Calculated properties

As measured, BaCrP2O7 (P-1) has a = 5.382, b = 7.271, c = 7.589 Å (diffraction, on the paper's own axes). Within hybrid DFT (HSE06), BaCrP2O7 in P-1 is found to have a lattice constant a of 5.361 Å, a lattice constant b of 7.498 Å and a lattice constant c of 7.607 Å.
Within hybrid DFT (HSE06), the (100) surface of CuAsSe in Pnma (5.8 Å film) (remark: doubtful) is found to have a calculated smallest direct gap of 0.324 eV.
CsCrTe2 in C2/m was studied in B3LYP, where its largest spin moment on one atom equals 3.323 μB.
Ba3Rh2BiO9 in P-3m1 was studied in TM, where its largest spin moment on one atom equals 0.852 μB.